DFT results

Q: What does HSE give for rock-salt cadmium(II) oxide (under biaxial strain of +1.2% in the (001) plane) (remark: without LO-TO splitting)?
A: The highest zone-center phonon frequency is 285 cm-1.
When unstrained CdO (rocksalt, Fm-3m) is measured, the highest zone-centre phonon is 262 cm⁻¹ (infrared measurements).

Q: What does r²SCAN+D3(BJ) give for SrMgZnIn2 (I-4m2) (remark: doubtful: it includes the strain energy of another functional's geometry)?
A: The formation energy is -0.35 eV/atom.

Task: estimate the HSE result for MgCd5S4Te2 (Cm).
Answer: computed band gap 1.67 eV

Task: estimate the LDA result for Ge4Si3C (Pm) (-1.2% biaxial strain in the (100) plane).
Answer: density of states within about 0.2 eV of the Fermi level 0.126 states/eV per atom

Q: What does GGA-PBEsol give for FeGa2Si (No. 194) (remark: without LO-TO splitting)?
A: The highest zone-center phonon frequency is 375 cm-1.

Q: What does r²SCAN give for Hf2MoAu (No. 123)?
A: The lowest optical phonon at the zone centre (negative if imaginary) is 81.71 cm⁻¹.

Q: What does M05 give for GaAl2BN4 (No. 82) (pressurized to 2 GPa)?
A: The computed smallest direct gap is 5.183 eV.

Q: What does evGW0@r²SCAN give for Cu2Ga4As2Se3S (No. 5)?
A: The computed band gap is 0.63 eV.

Task: estimate the r²SCAN result for MgCdZn2S4 (No. 121) (under uniaxial strain of -0.75% in the [110] direction).
Answer: volume 21.6 Å³/atom

Q: What does PET-OMat-S (machine-learned potential) give for Cd4SSe2Te (No. 156)?
A: The formation energy is -0.57 eV/atom.

Task: estimate the r²SCAN+SOC result for Sc2CoAg (No. 123) (remark: doubtful).
Answer: net magnetic moment 0.17 μB/atom

Task: estimate the HSE06+D3(BJ) result for WZrMo2S8 (No. 187).
Answer: lowest optical phonon at the zone centre (negative if imaginary) 22.77 cm⁻¹

Q: What does HSE give for BeCd2ZnTe4 (No. 160)?
A: The computed band gap is 1.92 eV.

Q: What does r²SCAN+D3(BJ) give for Mo3S3Se2Te (No. 156) (+1.6% [1-100] uniaxial strain, lateral dimensions fixed)?
A: The mean distance to the nearest neighbour is 2.484 Å, the shortest distance from S to its first shell of neighbours is 2.408 Å and the longest distance from S to its first shell of neighbours is 2.442 Å.

Q: What does B3PW91 give for Ga2B2AsPSb2 (No. 5)?
A: The computed band gap is 1.27 eV.

Q: What does BEEF-vdW give for Co3RuPd4Si4 (No. 121) (remark: doubtful: it includes the strain energy of another functional's geometry)?
A: The energy of mixing from CoPdSi and RuPdSi in the P4/nmm structure is 4.278 meV/atom.